Calculated properties

formula & symmetry & experiment & functional & remark & result \\
\hline
Nb-Mn compound Nb3Mn & Pm-3n & - & PBE & - & site magnetic moment (max.) 1.79 μ_B; magnetisation μ0M 0.00 T; spin polarization ratio at the Fermi energy (absolute value) 0.0 %; lowest energy among non-FM spin configurations, referenced to FM -35 meV per magnetic atom \\
bismuth nickel cobalt oxide Bi4NiCoO8 & P-4 & - & r2SCAN+U & - & site magnetic moment (max.) 2.60 μ_B; magnetisation μ0M 0.00 T; lowest energy among non-FM spin configurations, referenced to FM -6 meV per magnetic atom \\
orthorhombic YMnO3 & - & ordered moment = 3.89 μB (for Mn, 1.7 K, neutron powder diffraction); YMnO3 (hexagonal, P63cm): saturation moment per atom = 0.04 μB (in a saturating field, average per Mn over oxygen-deficient strained film on Al2O3 with coexisting ferromagnetic and antiferromagnetic regions, SQUID magnetometry) & r2SCAN+U+rVV10 & - & site magnetic moment (max.) 3.34 μ_B; magnetisation μ0M 0.83 T; lowest energy among non-FM spin configurations, referenced to FM 2 meV per magnetic atom \\
Mn-Ga compound MnGa2 & Cmmm & - & r2SCAN+rVV10 & - & site magnetic moment (max.) 3.19 μ_B; spin polarization ratio at the Fermi energy (absolute value) 6 % \\
barium chromium sulfide Ba3CrS5 & P63/mcm & Ba3CrS5 (hexagonal, dimerized face-sharing CrS6 chains, P-62c): ordered moment = 1.03 μB (for Cr, 4 K, neutron powder diffraction) & r2SCAN+rVV10 & - & site magnetic moment (max.) 2.71 μ_B; magnetisation μ0M 0.01 T; spin polarization ratio at the Fermi energy (absolute value) 3 %; lowest energy among non-FM spin configurations, referenced to FM -56 meV per magnetic atom \\
Th-Fe-Co compound ThFeCo4 & P-6m2 & - & r2SCAN & - & site magnetic moment (max.) 2.78 μ_B; magnetisation μ0M 1.12 T; spin polarization ratio at the Fermi energy (absolute value) 79 %; lowest energy among non-FM spin configurations, referenced to FM 35 meV per magnetic atom \\
silver vanadium fluoride Ag6V2F9 & C2/c & - & r2SCAN & the magnetic order is undecided & site magnetic moment (max.) 1.32 μ_B; magnetisation μ0M 0.17 T; spin polarization ratio at the Fermi energy (absolute value) 78 %; lowest energy among non-FM spin configurations, referenced to FM 1 meV per magnetic atom \\
La2Cr2N3F3 & Pmc21 & - & r2SCAN+rVV10 & - & site magnetic moment (max.) 2.01 μ_B; magnetisation μ0M 0.00 T; lowest energy among non-FM spin configurations, referenced to FM -135 meV per magnetic atom \\